Calculated properties

RPBE gives Hf2ZrTaN4 (No. 119) a formation energy from the elements of -1.34 eV/atom.
WC predicts that sphalerite-type CdTe ((001) plane strained biaxially by +1.2%) has a conduction-band effective mass of 0.05 m0. In experiments on unstrained CdTe (F-43m), the electron mass is 0.11 m_e (298 K).
PBE+D3(BJ) predicts that cubic BAs (No. 216) (ε_[111] = +3%, uniaxial) has a calculated band gap of 1.08 eV. In experiments on unstrained BAs (cubic (zinc blende), F-43m), the band gap is 1.82 eV (single crystal, 300 K, UV-visible absorption).
PBEsol gives LaNi2B2C (No. 139) (remark: without LO-TO splitting) an ω_max(Γ) of 1275 cm⁻¹.
PBEsol gives CsCl-type LaCd (under 3 GPa) a DOS within ~0.2 eV of EF of 1.212 states/eV per atom, a mean Fermi velocity ⟨vF⟩ of 3.597 10⁵ m/s, a Voigt–Reuss–Hill shear modulus of 18.63 GPa, a Hill Young's modulus EH of 50.85 GPa, a single-crystal elastic constant C11 of 69.07 GPa and a single-crystal elastic constant C12 of 59.55 GPa.
r2SCAN predicts that WMoCV (P3m1) has a DOS within ~0.2 eV of EF of 0.931 states/eV per atom, a mean Fermi velocity ⟨vF⟩ of 2.701 10⁵ m/s, a directionally averaged bare plasma frequency of 4.319 eV, a free-carrier plasma energy in the ab plane of 5.170 eV, a c-axis unscreened plasma energy of 1.585 eV and a product of resistivity and electron mean free path, averaged over directions of 9.206 10⁻¹⁶ Ω m².
r2SCAN gives NbGa3 (I4/mmm) (-0.75% biaxial strain in the (001) plane) a DOS within ~0.2 eV of EF of 0.137 states/eV per atom, a directionally averaged bare plasma frequency of 2.183 eV, a free-carrier plasma energy in the ab plane of 2.099 eV, a c-axis unscreened plasma energy of 2.340 eV, a product of resistivity and electron mean free path, averaged over directions of 51.78 10⁻¹⁶ Ω m² and a ρλ perpendicular to the c-axis of 60.58 10⁻¹⁶ Ω m².
PBEsol predicts that Heusler ZrNi2Ga (Fm-3m) has a bulk elastic modulus of 171 GPa.
PW91 gives ZnGeN2 (No. 166) a calculated minimum direct band gap of 1.083 eV. Experiment gives ZnGeN2 (orthorhombic, Pna21) a band gap of 3.3 eV (direct).
PBEsol predicts that NaCl-type ScS (ε_[110] = +1.5%, uniaxial) has a total EPC strength λ of 0.800 and a mean free path of electrons at 300 K of 3.025 nm. In the lab, unstrained ScS (rocksalt, Fm-3m) shows an electron–phonon coupling constant of 0.61 (ceramic, by McMillan's formula, specific heat with McMillan formula).
PBE predicts that KAg3Cl4 (No. 221) has a volume of 23.9 Å3/atom.
PBE predicts that B4 MgS has a calculated minimum direct band gap of 3.477 eV.
PBEsol gives RbN3 (No. 123) ((100) plane strained biaxially by +1.5%) a calculated minimum direct band gap of 3.666 eV.
PBEsol predicts that double perovskite Ba2InNbO6 has a volume of 14.1 Å3/atom.
r2SCAN predicts that NaAlGa (No. 129) has a DOS within ~0.2 eV of EF of 0.381 states/eV per atom.
LDA predicts that cubic CdF2 (under 5 GPa) has a calculated band gap of 3.14 eV. In the lab, CdF2 (Fm-3m) at ambient pressure shows a band gap of 8.0 eV (approximate value).
vdW-DF2 gives NbCu (No. 194) a volume of 17.7 Å3/atom.
r2SCAN+D3(BJ) predicts that sphalerite (ZnS) (under 6 GPa) has a calculated band gap of 3.11 eV. As measured, ZnS (sphalerite, F-43m) has a band gap of 3.8 eV (p-type).
PBEsol gives sphalerite ZnTe (-3.6% biaxial strain in (001), no Poisson relaxation) (remark: doubtful) an E_strain of 32.19 meV atom⁻¹.
HSE06@PBE predicts that Mg2SiO4 (Fd-3m) (+1.6% biaxial strain in the (001) plane) has a calculated minimum direct band gap of 6.691 eV. As measured, unstrained Mg2SiO4 (forsterite, Pnma) has a band gap of 8.4 eV (single crystal).
LDA+SOC gives antifluorite K2Se (under 1 GPa) a calculated band gap of 1.97 eV.
PET-OMAD-S (machine-learned potential) gives monoclinic ZrO2 (P21/c) (at 12 GPa) (remark: without LO-TO splitting) an ω_max(Γ) of 738 cm⁻¹. Experimentally, ZrO2 (monoclinic, P21/c) at ambient pressure has a highest zone-centre phonon of 757 cm⁻¹ (highest Raman-active mode, Raman spectroscopy).
PBEsol predicts that zinc-blende BP (No. 216) ((111) plane strained biaxially by -1.5%) has a volume of 11.3 Å3/atom. When unstrained BP (F-43m) is measured, the volume is 11.68 Å³/atom (diffraction).
PBE+D3 predicts that rock-salt CdSe has a formation energy from the elements of -0.53 eV/atom. As measured, CdSe (P63mc) has a formation enthalpy of -136.4 kJ/mol.